DFT results

Compound, Space group, Case, Functional, Remark, Result, measured
rubidium gold carbide (RbAuC₂), "P4/mmm, tetragonal", "Rbᵢ× defect, 32-atom cell", r²SCAN, -, theoretical largest gap near EF 2.143 eV; theoretical highest occupied to lowest unoccupied eigenvalue gap 0.000 eV, -
VMn2Se3, Pm, -, SCAN+rVV10, doubtful: the cell isn't fully relaxed, theoretical largest gap near EF 0.381 eV; theoretical highest occupied to lowest unoccupied eigenvalue gap 0.333 eV, -
tetragonal perovskite SnTiO3, P4mm, "Cu substituting for Sn, 1 in 8", HSE06, -, theoretical largest gap near EF 2.014 eV; theoretical highest occupied to lowest unoccupied eigenvalue gap 2.014 eV; net magnetic moment of the simulation cell (spin only) 1 Bohr magnetons; largest local magnetic moment (spin contribution) 0.708 Bohr magnetons, "undoped SnTiO3 (R-3): band gap 1.82 eV (powder, diffuse reflectance)"
Ge₅Si₇, "Pm, monoclinic", -, r²SCAN, -, theoretical largest gap near EF 0.564 eV; theoretical highest occupied to lowest unoccupied eigenvalue gap 0.564 eV, -
CaAlTaO5, C2/c, -, B3PW91, -, theoretical largest gap near EF 5.792 eV; theoretical highest occupied to lowest unoccupied eigenvalue gap 5.792 eV, -
intermetallic LiZrRhSn, "F4̄3m, cubic", "v_{Sn}× defect, 32-atom cell", HSE06, -, theoretical largest gap near EF 0.841 eV; theoretical highest occupied to lowest unoccupied eigenvalue gap 0.000 eV, -
Ge₂As₂Te₅, "P3̄m1, trigonal", "Bi_{As} defect, 1 in 8", r2SCANh, -, theoretical largest gap near EF 0.624 eV; theoretical highest occupied to lowest unoccupied eigenvalue gap 0.624 eV, -
ordered Mg₀.₅Cd₀.₅S₀.₇₅Se₀.₂₅, "Cmmm, orthorhombic", "v_{S}× defect (next to 4 Cd and 2 Mg), 32-atom cell", HSE06, -, theoretical largest gap near EF 1.076 eV; theoretical highest occupied to lowest unoccupied eigenvalue gap 1.076 eV, -
Ga₆TeSe₂S₃, "P3m1, trigonal", "Hg_{Ga} defect (site 3 of 6), 1 in 18", HSE06+D3(BJ), "doubtful: the run may have ended in a false, metastable or unconverged electronic or spin state", theoretical largest gap near EF 0.914 eV, -
AsP₅, -, "Sb_{P} defect (site 2 of 5) in a sheet, 1 in 25", TASK, -, theoretical largest gap near EF 1.351 eV; theoretical highest occupied to lowest unoccupied eigenvalue gap 1.351 eV, -
LaCO, "C2/m, monoclinic", -, r2SCAN+D3(BJ)-ATM, -, theoretical largest gap near EF 3.345 eV; theoretical highest occupied to lowest unoccupied eigenvalue gap 3.345 eV, -
strontium bismuth oxide (SrBi₂O₄), "C2/m, monoclinic", "Pd_{Bi} defect (site 2 of 2), 12.5% Pd", r2SCAN+rVV10, -, theoretical largest gap near EF 1.242 eV; theoretical highest occupied to lowest unoccupied eigenvalue gap 0.509 eV, -
BeP2, P41212, -, DD-RSH-CAM, -, theoretical largest gap near EF 2.159 eV; theoretical highest occupied to lowest unoccupied eigenvalue gap 2.159 eV, -
La₂MgSiO₆, "R3̄, rhombohedral", "Ga_{Mg} defect, 1 in 7", r2SCAN+rVV10, -, theoretical largest gap near EF 4.213 eV; theoretical highest occupied to lowest unoccupied eigenvalue gap 0.000 eV, -
Cd₇Se₅Te₂, "R3m, rhombohedral", "In_{Cd} defect (site 7 of 7), 1 in 21", HSE06, -, theoretical largest gap near EF 0.201 eV; theoretical highest occupied to lowest unoccupied eigenvalue gap 0.000 eV, -
Hf2Se3Te, Pm, "neutral Se-on-Te antisite, 24-atom cell", HSE06+D3(BJ), -, theoretical largest gap near EF 0.738 eV; theoretical highest occupied to lowest unoccupied eigenvalue gap 0.738 eV, -
scandium iridium oxide (Sc₃IrO₆), "R3̄, rhombohedral", "Y_{Sc} defect, 1 in 12", r²SCAN, -, theoretical largest gap near EF 2.474 eV; theoretical highest occupied to lowest unoccupied eigenvalue gap 2.474 eV, -
beryllium zinc telluride (BeZn₇Te₈), "Amm2, orthorhombic", "Sb_{Te} defect (site 3 of 4), 12.5% Sb", HSE06, -, theoretical largest gap near EF 1.835 eV; theoretical highest occupied to lowest unoccupied eigenvalue gap 0.000 eV, -
GaIn₂BAs₄, "Pmm2, orthorhombic", -, HSE06, -, theoretical largest gap near EF 0.536 eV; theoretical highest occupied to lowest unoccupied eigenvalue gap 0.536 eV, -
K2CdP2O7, C2/c, -, GW (G0W0@r2SCAN), -, theoretical largest gap near EF 6.824 eV; theoretical highest occupied to lowest unoccupied eigenvalue gap 6.824 eV, -
francium rubidium manganese fluoride (FrRbMnF₆), "F4̄3m, cubic", "v_{Fr}× defect, 36-atom cell", TPSSh, -, theoretical largest gap near EF 3.759 eV; theoretical highest occupied to lowest unoccupied eigenvalue gap 0.329 eV; net magnetic moment of the simulation cell (spin only) 11 Bohr magnetons; largest local magnetic moment (spin contribution) 2.615 Bohr magnetons, -
cesium barium cadmium selenide (Cs₂BaCd₂Se₄), "C2/m, monoclinic", "S_{Se} defect (3-fold site), 1 in 12", HSE06, -, theoretical largest gap near EF 2.388 eV; theoretical highest occupied to lowest unoccupied eigenvalue gap 2.388 eV, -
cubic hafnium pyrovanadate, "Pa3̄, cubic", "As_{O} defect (next to 2 V), 1 in 28", HSE06, -, theoretical largest gap near EF 1.703 eV; theoretical highest occupied to lowest unoccupied eigenvalue gap 0.000 eV; net magnetic moment of the simulation cell (spin only) 1 Bohr magnetons; largest local magnetic moment (spin contribution) 0.445 Bohr magnetons, -
ordered Mg₀.₂₅Cd₀.₇₅Se₀.₂₅Te₀.₇₅, "Amm2, orthorhombic", "S_{Se} defect, 1 in 4", HSE12, -, theoretical largest gap near EF 1.919 eV; theoretical highest occupied to lowest unoccupied eigenvalue gap 1.919 eV, -